At the HSE06 + SOC level, holes in the valence band of indium(I) fluoride [P4/nmm] shows a Seebeck coefficient at 300 K (doping 1e+18 per cm³) of -8 μV/K, a Seebeck coefficient at 300 K (doping 1e+19 per cm³) of -8 μV/K, a Seebeck coefficient at 300 K (doping 1e+20 per cm³) of -8 μV/K and a Seebeck coefficient at 300 K (doping 1e+21 per cm³) of 0 μV/K.
According to PBEsol + SOC, Y<sub>2</sub>Ir<sub>2</sub>Cu [Immm] has a plasma energy of 3.5 eV, a root mean square Fermi speed of 0.35 ×10⁶ m/s, a coupling weighted logarithmic mean phonon energy of 12 meV, a coupling weighted root mean square phonon energy of 13 meV, a lambda times mean square phonon energy of 93 meV² and a phonon energy below which half of lambda lies of 12 meV.
According to r2SCAN + SOC, holes in AcOCl [P4/nmm] has a highest power factor over relaxation time (300 K) of 39 ×10¹⁰ W/(m K² s), a highest power factor over relaxation time (600 K) of 46 ×10¹⁰ W/(m K² s) and a highest power factor over relaxation time (900 K) of 47 ×10¹⁰ W/(m K² s).
At the PBEsol + SOC level, tin monophosphide [I4mm] shows a phonon energy below which half of the resistivity at 77 K lies of 11 meV.
At the r2SCAN+rVV10 level, SrSb<sub>2</sub>F<sub>12</sub> [P-1] shows a rms displacement along one axis at 0 K (Sr) of 0.048 Å, a rms displacement along one axis at 0 K (Sb) of 0.036 Å and a rms displacement along one axis at 0 K (F) of 0.066 Å.
According to r2SCAN, Y<sub>3</sub>BiO<sub>7</sub> [P-1] has a mean phonon frequency (Y) of 183 cm-1, a mean phonon frequency (Bi) of 164 cm-1 and a mean phonon frequency (O) of 402 cm-1.
At the r2SCAN+U level, Ni<sub>3</sub>B<sub>7</sub>O<sub>13</sub>I [F-43c] (remark: without LO-TO splitting) shows a highest zone-center phonon of 1243 cm⁻¹.
According to r2SCAN, Sr4Bi6O19 [I23] has a strongest Raman line of 539 cm-1, a strongest Raman line percent of area of 28, a strongest Raman line efficiency of 1100 ×10⁻⁹ per cm per sr, a total Raman efficiency of 3700 ×10⁻⁹ per cm per sr and a mean electronic permittivity of 4.47.
According to HSE06, SmCuP<sub>2</sub> [I4/mmm] has a undoped carriers of each sign (300 K) of 2.3e+21 per cm³, a undoped carriers of each sign (600 K) of 2.3e+21 per cm³ and a undoped carriers of each sign (900 K) of 2.4e+21 per cm³.
At the r2SCAN + SOC level, electron transport in GaAlO<sub>3</sub> [R32] shows a Seebeck coefficient at 900 K (doping 1e+18 per cm³) of -499 μV/K, a Seebeck coefficient at 900 K (doping 1e+19 per cm³) of -303 μV/K and a Seebeck coefficient at 900 K (doping 1e+20 per cm³) of -129 μV/K.
At the r2SCAN level, SrMg<sub>2</sub>Pt [Cmcm] shows a plasma energy of 4.3 eV, a root mean square Fermi speed of 0.52 ×10⁶ m/s, a states of both spins at Fermi level of 0.63 per eV per atom, an electron phonon coupling lambda of 0.38, a transport electron phonon coupling of 0.35 and a phonon energy below which half of the transport coupling lies of 11 meV.
According to r2SCAN, KLaP<sub>2</sub>S<sub>6</sub> [P2<sub>1</sub>/c] (T = 600 K) has a median speed (heat carriers along the best direction) of 2.0 km/s and a median lifetime (heat carriers along the best direction) of 3.8 ps.
According to r2SCAN, alpha-gallium sesquioxide [R-3c] has a mean static permittivity of 13.6, a mean polar phonon of 80 meV and a mean phonon of 49 meV. In the lab, Ga2O3 (alpha, corundum, R-3c) shows a static permittivity of 12.14 (film, in the basal plane, 300 K, infrared ellipsometry with LST relation).
At the r2SCAN+rVV10 level, AgCd<sub>2</sub>InS<sub>4</sub> [I-42m] (remark: without LO-TO splitting) shows a highest zone-center phonon of 318 cm⁻¹.
According to r2SCAN, α-neodymium metaborate (T = 300 K) has a lattice thermal conductivity of 5.9 W/(m K), an isotopically pure lattice thermal conductivity of 6.1 W/(m K), a lattice thermal conductivity in 100 nm grains of 4.7 W/(m K), a lattice thermal diffusivity of 2.6 mm²/s, an isochoric heat capacity of 2.32 MJ/(m³ K) and a heat capacity weighted anharmonic linewidth percent of frequency of 1.6.
At the HSE06 + SOC level, electrons in GaAlSb2 [R3m] shows a Seebeck coefficient at 600 K (doping 1e+18 per cm³) of -328 μV/K, a Seebeck coefficient at 600 K (doping 1e+19 per cm³) of -194 μV/K and a Seebeck coefficient at 600 K (doping 1e+20 per cm³) of -130 μV/K.
According to r2SCAN + SOC, electrons in TmP5 [P21/m] (remark: The undoped crystal's own electrons and holes change the coefficient by 10 μV/K or more up to 10¹⁹ per cm³ at 600 K and up to 10¹⁹ at 900 K, and the second set's often at heavier doping and lower temperature too. Those values hang on the gap, and on giving electrons and holes the same relaxation time. r2SCAN usually makes a gap too narrow. In the DFT code and without spin-orbit coupling, HSE06 gives these bands a gap of 0.69 eV) has a Seebeck coefficient at 600 K (doping 1e+18 per cm³) of -198 μV/K, a Seebeck coefficient at 600 K (doping 1e+19 per cm³) of -302 μV/K, a Seebeck coefficient at 600 K (doping 1e+20 per cm³) of -140 μV/K and a Seebeck coefficient at 600 K (doping 1e+21 per cm³) of -42 μV/K.
At the r2SCAN + SOC level, holes in the valence band of pyrochlore yttrium hafnate shows a highest power factor over relaxation time (300 K) of 22 ×10¹⁰ W/(m K² s), a highest power factor over relaxation time (600 K) of 40 ×10¹⁰ W/(m K² s) and a highest power factor over relaxation time (900 K) of 44 ×10¹⁰ W/(m K² s).
According to r2SCAN, zinc borate phosphate [Cm] (T = 300 K) has a lattice thermal conductivity of 1.7 W/(m K), an isotopically pure lattice thermal conductivity of 1.8 W/(m K), a lattice thermal conductivity in 100 nm grains of 1.5 W/(m K), a lattice thermal diffusivity of 0.68 mm²/s, an isochoric heat capacity of 2.55 MJ/(m³ K) and a heat capacity weighted anharmonic linewidth percent of frequency of 3.6.
According to r2SCAN and r2SCAN+rVV10, bromine mononitrate [P2<sub>1</sub>2<sub>1</sub>2<sub>1</sub>] has a static dielectric constant of 14.
According to r2SCAN, BaCa2O3 [P-3m1] has a vibrational free energy (50 K) of 44 meV/atom, a vibrational free energy (100 K) of 42 meV/atom, a vibrational free energy (200 K) of 29 meV/atom, a vibrational free energy (298 K) of 7 meV/atom, a vibrational free energy (600 K) of -102 meV/atom and a vibrational free energy (1000 K) of -304 meV/atom.
At the r2SCAN level, La<sub>4</sub>AgO<sub>7</sub> [C2/m] (remark: has imaginary modes; without LO-TO splitting) shows a highest zone-center phonon of 601 cm⁻¹.
According to r2SCAN + SOC, stannite Cu2CdSiTe4 [I-42m] (remark: The undoped crystal's own electrons and holes change the coefficient by 10 μV/K or more up to 10¹⁸ per cm³ at 600 K and up to 10¹⁹ at 900 K, and the second set's often at heavier doping and lower temperature too. Those values hang on the gap, and on giving electrons and holes the same relaxation time. r2SCAN usually makes a gap too narrow. HSE06 gives these bands a gap of 1.10 eV) has a undoped conductivity over relaxation time (300 K) of 1.4e-05 ×10¹⁸ per Ω m s, a undoped conductivity over relaxation time (600 K) of 0.014 ×10¹⁸ per Ω m s and a undoped conductivity over relaxation time (900 K) of 0.19 ×10¹⁸ per Ω m s.
At the r2SCAN level, ZnZrNb<sub>2</sub>O<sub>8</sub> [P2] (T = 600 K) shows a lattice thermal conductivity of 2.1 W/(m K), an isotopically pure lattice thermal conductivity of 2.1 W/(m K), a lattice thermal conductivity in 100 nm grains of 2.0 W/(m K), a lattice thermal diffusivity of 0.64 mm²/s, an isochoric heat capacity of 3.29 MJ/(m³ K) and a heat capacity weighted anharmonic linewidth percent of frequency of 7.0.
According to r2SCAN, kusachiite (bismuth cuprate) has a highest phonon frequency of 587 cm-1, a mean phonon frequency of 284 cm-1, a Debye temperature of the mean phonon frequency of 545 K, a widest phonon gap of 0 cm-1, a zero point energy of 52.9 meV/atom and an isochoric specific heat at 298 K of 0.265 J/(g K).
According to r2SCAN, Mg<sub>2</sub>ZnWN<sub>4</sub> [I-42m] (T = 600 K) has a cubic forces at classical thermal displacements percent of harmonic of 21, a four phonon percent of heat carrying phonons scattering of 9 and a tunnelling percent of conductivity of 2.
According to r2SCAN + SOC, electron transport in titanium aluminium carbide 312 [P6<sub>3</sub>/mmc] (remark: The undoped crystal's own electrons and holes change the coefficient by 10 μV/K or more up to 10²¹ per cm³ at 300 K, up to 10²¹ at 600 K and up to 10²¹ at 900 K, and the second set's often at heavier doping and lower temperature too. Those values, of which some even have their sign reversed, hang on the overlap, and on giving electrons and holes the same relaxation time. r2SCAN can close a real gap. HSE06 gives these bands no gap) has a Seebeck coefficient at 600 K (doping 1e+18 per cm³) of 18 μV/K, a Seebeck coefficient at 600 K (doping 1e+19 per cm³) of 18 μV/K, a Seebeck coefficient at 600 K (doping 1e+20 per cm³) of 18 μV/K and a Seebeck coefficient at 600 K (doping 1e+21 per cm³) of 14 μV/K.
At the r2SCAN level, cinnabar-type mercury(II) telluride shows a powder d of 24.0 pm/V, a largest d with pump and harmonic polarised alike of 34.8 pm/V and a Miller ratio of 0.010 pm/V.
According to HSE06 + SOC, holes in the valence band of Ca<sub>2</sub>W<sub>3</sub>O<sub>8</sub> [Cm] has a highest power factor over relaxation time (300 K) of 11 ×10¹⁰ W/(m K² s), a highest power factor over relaxation time (600 K) of 16 ×10¹⁰ W/(m K² s) and a highest power factor over relaxation time (900 K) of 17 ×10¹⁰ W/(m K² s).
At the r2SCAN + SOC level, CdSnAsP [Cc] (remark: The undoped crystal's own electrons and holes change the coefficient by 10 μV/K or more up to 10¹⁸ per cm³ at 600 K and up to 10¹⁹ at 900 K, and the second set's often at heavier doping and lower temperature too. Those values, of which some even have their sign reversed, hang on the gap, and on giving electrons and holes the same relaxation time. r2SCAN usually makes a gap too narrow. HSE06 gives these bands a gap of 0.74 eV) shows a undoped conductivity over relaxation time (third, 300 K) of 0.00045 ×10¹⁸ per Ω m s, a undoped conductivity over relaxation time (third, 600 K) of 0.059 ×10¹⁸ per Ω m s and a undoped conductivity over relaxation time (third, 900 K) of 0.38 ×10¹⁸ per Ω m s.
According to r2SCAN, Ca<sub>2</sub>MgS<sub>3</sub> [P-3m1] (T = 300 K) has a lattice thermal conductivity within one 100 nm grain (a) of 6.6 W/(m K), a lattice thermal conductivity within one 100 nm grain (b) of 6.6 W/(m K) and a lattice thermal conductivity within one 100 nm grain (c) of 7.2 W/(m K).
According to r2SCAN, half-Heusler TiPtGe [F-43m] has a powder d of 11.0 pm/V, a largest d with pump and harmonic polarised alike of 15.0 pm/V, a refractive index of 4.177 and a Miller ratio of 0.002 pm/V.